First-principles data

## Al5GaAs6 (space group P31m)
DFT-r2SCAN results
single-crystal elastic constant C33: 161.4 GPa
single-crystal elastic constant C44: 36.21 GPa
Voigt-Reuss-Hill Poisson ratio ν_VRH: 0.255
empirically predicted hardness HV: 6.671 GPa
aggregate compressional wave velocity VP: 5.822 km/s
aggregate shear-wave velocity VS: 3.341 km/s

## Zn3S2Se (space group P3m1), -1% (0001) biaxial strain
PET-OMat-S (machine-learned potential) results
atomic volume: 21.0 Å^3/atom

## Cd3Zn3S5Se (space group Cm)
DFT (LDA) results
conduction-band effective mass: 0.12 m₀

## SnS, 2D slab
DFT-PBEsol results
computed band-gap energy: 1.50 eV

## Li2PbIn (space group Fm-3m)
DFT-r2SCAN results
atomic volume: 20.6 Å^3/atom

## InAuP2 (space group R3m)
DFT-PBE results
DOS within ~0.2 eV of EF: 0.544 states/eV per atom
Fermi velocity averaged over the Fermi surface: 6.163 10⁵ m/s

## CaMg2Bi2 (space group P-3m1)
DFT-PBE results
computed min. direct gap: 0.556 eV

## Mg3SeTe2 (space group P3m1), +0.5% (0001) biaxial strain
CHGNet 0.3.0+D3(BJ) (machine-learned potential) results
atomic volume: 30.4 Å^3/atom

## HfTi3NbN5 (space group R3m)
DFT-PBE results
formation energy per atom: -1.58 eV per atom

## HfNbN2 (space group P-6m2)
PET-OMAD-S (machine-learned potential) results
lowest optical phonon frequency at Γ (imaginary shown as negative): 136.3 cm-1

## m-Li2ZrO3, -1.5% (001) biaxial strain
MACE-MPA-0+D3(BJ) (machine-learned potential) results
atomic volume: 9.8 Å^3/atom

## rutile HfO2
DFT-PBEsol results
D_calc: 9.286 g/cm³
average nearest-neighbor distance ⟨dNN⟩: 2.087 Å
cell length a: 4.839 Å
observed: HfO2 (phase not stated): density 10.1 g/cm³

## hcp Pd (space group P63/mmc)
rev-vdW-DF2 results
atomic volume: 15.2 Å^3/atom
observed: Pd (Fm-3m): volume 14.71 Å³/atom (diffraction)

## ZnO (space group P42/mnm), under 1.5 GPa
DFT-PBEsol results
remark: without LO-TO splitting
ω_max(Γ): 579 cm-1
observed: ZnO (P63mc): highest zone-centre phonon 552 cm⁻¹ (the silent B1 mode, at 10 K, by inelastic neutron scattering, on a single crystal)

## NbPCl (space group P-6m2)
PBE+D3(BJ) results
formation energy per atom: -0.59 eV per atom

## baddeleyite TiO2, under 16 GPa
DFT-HSE06 results
computed min. direct gap: 4.006 eV
observed: TiO2 (anatase, I41/amd) at ambient pressure: smallest direct gap 3.98 eV (experiment quoted from earlier work)

## Li2SrNb2O7 (space group I4/mmm)
DFT-PBEsol results
formation energy per atom: -2.79 eV per atom

## Al2InGaO6 (space group P-3m1), under uniaxial strain of +2.25% in the [0001] direction, other dimensions fixed
PBE0@PBE results
computed min. direct gap: 5.255 eV

## AuCu2 (space group Fd-3m)
DFT-PBEsol results
formation energy per atom: 0.02 eV per atom

## ZrSi5N8 (space group F-43m)
HSE06@PBE results
computed min. direct gap: 4.787 eV

## K2TaNbO6 (space group P4mm), under uniaxial strain of +1.5% in the [100] direction, other dimensions fixed
PET-MAD-S 1.6 (machine-learned potential) results
ΔE vs. the undeformed cell: 2.970 meV per atom
σ (uniaxial, tension positive): 4.853 GPa

## TaS2, 2D slab, strained +1% along both in-plane axes
DFT-PBE results
average nearest-neighbor distance ⟨dNN⟩: 2.491 Å
thickness between the outermost atoms: 3.107 Å
distance from tantalum to the closest atom in its first coordination shell: 2.491 Å
d_max from Ta to its first coordination shell: 2.491 Å

## CoCuGa3 (space group P3m1)
PET-OMat-S (machine-learned potential) results
atomic volume: 14.5 Å^3/atom

## NaTmO2 (space group I41/amd)
DFT-PBE results
cell length a: 4.585 Å
unit-cell edge length c: 10.29 Å
D_calc: 6.873 g/cm³
average nearest-neighbor distance ⟨dNN⟩: 2.291 Å
distance from thulium to the closest atom in its first coordination shell: 2.285 Å
d_max from Tm to its first coordination shell: 2.311 Å